Calculations on CsMgTlF<sub>4</sub> [I4mm] with r²SCAN+D3(BJ) (remark: without LO-TO splitting) yield a top optical phonon of 482 cm⁻¹.
Calculations on ScWN<sub>3</sub> [Ama2] with PBEsol yield a calculated smallest direct gap of 1.678 eV.
With r2SCAN, we obtain for Sn<sub>2</sub>GeSTe<sub>2</sub> [P3m1] a lowest optical phonon at the zone centre (negative if imaginary) of 44.64 cm⁻¹.
Calculations on BN (boron nitride) [P-6m2] (+1.5% strain along [0001], no Poisson relaxation) with LDA yield a lowest optical phonon at the zone centre (negative if imaginary) of 50.28 cm⁻¹.
With MACE-MPA-0 (machine-learned potential), we obtain for WTi<sub>2</sub>TaC<sub>4</sub> [R3m] a lowest optical phonon at the zone centre (negative if imaginary) of 63.22 cm⁻¹.
Calculations on FeCo<sub>2</sub>Zn [Fm-3m] with r2SCAN yield a net moment of 1.38 μB per atom.
With SevenNet-0 (machine-learned potential), we obtain for Sc<sub>3</sub>NbN<sub>4</sub> [Cmmm] a bulk modulus of 253 GPa.
Calculations on Sc<sub>2</sub>O<sub>3</sub> (scandia) [P6<sub>3</sub>/mmc] with LDA yield a volume of 11.7 Å³ per atom. Experimentally, Sc2O3 (Ia-3) has a volume of 11.80 Å³/atom (diffraction).
Calculations on IrO2 [Pa-3] with r2SCAN yield a volume of 9.8 Å³ per atom. Experiment gives IrO2 (P42/mnm) a volume of 10.68 Å³/atom (diffraction).
With r2SCAN, we obtain for CsCl-type cobalt monosilicide [Pm-3m] (biaxial ε<sub>∥</sub> = -0.75%, (001) plane) a largest spin moment on one atom of 0.956 μB, an energy relative to the unstrained cell of 1.456 meV/atom and a mean in-plane stress, positive in tension of -2.473 GPa.
Calculations on Au<sub>2</sub>ZnSnS<sub>3</sub>Te [Cm] with r2SCAN yield a lowest optical phonon at the zone centre (negative if imaginary) of -28.75 cm⁻¹.
With HISS, we obtain for GaAl<sub>3</sub>N<sub>3</sub>P [Cm] (biaxial ε<sub>∥</sub> = -1.5%, (010) plane) a calculated smallest direct gap of 1.758 eV, an energy relative to the unstrained cell of 5.865 meV/atom and a mean in-plane stress, positive in tension of -5.011 GPa.
Calculations on Sr<sub>2</sub>Ga<sub>3</sub>Al [P-6m2] with PBEsol yield an energy of formation of -0.45 eV per atom.
With PBEsol, we obtain for Ge2Sn4SiC [Amm2] a density of states within about 0.4 eV of the Fermi level of 0.244 states/eV per atom, a shear modulus (Hill average) of 26.19 GPa, a Young's modulus (Hill average) of 68.60 GPa, a highest zone-centre vibration of the computed cell of 495.3 cm⁻¹, a Poisson's ratio (Hill average) of 0.309 and a longitudinal speed of sound in a polycrystal of 4.145 km/s.
With HSE06, we obtain for Fe<sub>7</sub>Co [Im-3m] a net moment of 2.72 μB per atom.
Calculations on CsRb<sub>3</sub>TeHI [Imm2] with PBEsol (remark: doubtful) yield a hole mass (harmonic mean over directions) of 1.424 m_e.
With r²SCAN+D3(BJ)+SOC, we obtain for Ba<sub>3</sub>SrNb<sub>2</sub>O<sub>9</sub> [P-3m1] (biaxial ε<sub>∥</sub> = -1.5%, (10-10) plane) a calculated smallest direct gap of 3.498 eV.
Calculations on Hf<sub>2</sub>Ti<sub>2</sub>In [Immm] with HSE12 yield a calculated band gap of 0.00 eV.
Calculations on layered hexagonal MgMoN<sub>2</sub> (biaxial ε<sub>∥</sub> = +1.5%, (10-10) plane) with r²SCAN+D3(BJ) yield an energy relative to the unstrained cell of 7.887 meV/atom and a mean in-plane stress, positive in tension of 8.605 GPa.
With PET-MAD-S 1.6 (machine-learned potential), we obtain for Sn<sub>3</sub>Ge<sub>8</sub>Si [P3m1] (+4.5% shear, axes [11-20] and [0001]) an energy relative to the unstrained cell of 4.507 meV/atom and a shear stress of 1.276 GPa.
Calculations on MgZr<sub>2</sub>C [R3m] with optB86b-vdW (remark: doubtful: it includes the strain energy of another functional's geometry) yield an energy of formation of -0.51 eV per atom.
With SCAN, we obtain for InAl<sub>2</sub>P<sub>2</sub>Sb [I-4m2] a calculated smallest direct gap of 1.273 eV.
With PET-OMat-S (machine-learned potential), we obtain for Zn<sub>5</sub>S<sub>3</sub>SeTe [R3m] (remark: without LO-TO splitting) a top optical phonon of 315 cm⁻¹.
Calculations on stannite Cu<sub>2</sub>HgGeS<sub>4</sub> (+2.25% shear, axes [001] and [110]) with HSE12s+SOC yield a calculated band gap of 1.44 eV. In the lab, unstrained Cu2HgGeS4 (high-temperature orthorhombic, Pmn21) shows a band gap of 1.6 eV.